| crystal | symmetry | case | method | result | lab value |
|---|---|---|---|---|---|
| gamma-TiAl | - | - | DFT (PBE) | ρ0λ within the basal plane 8.307 10⁻¹⁶ Ω m²; ρλ product along [001] 10.33 10⁻¹⁶ Ω m² | - |
| monoclinic ZnCdSSe | No. 6 | -1% uniaxial strain parallel to [010] | HSE06@PBE | calculated smallest valence-to-conduction band gap at the same k-point 1.800 eV | Cd0.5Zn0.5S0.5Se0.5 (wurtzite, P63mc): band gap = 2.43 eV (film, 300 K, optical transmission) |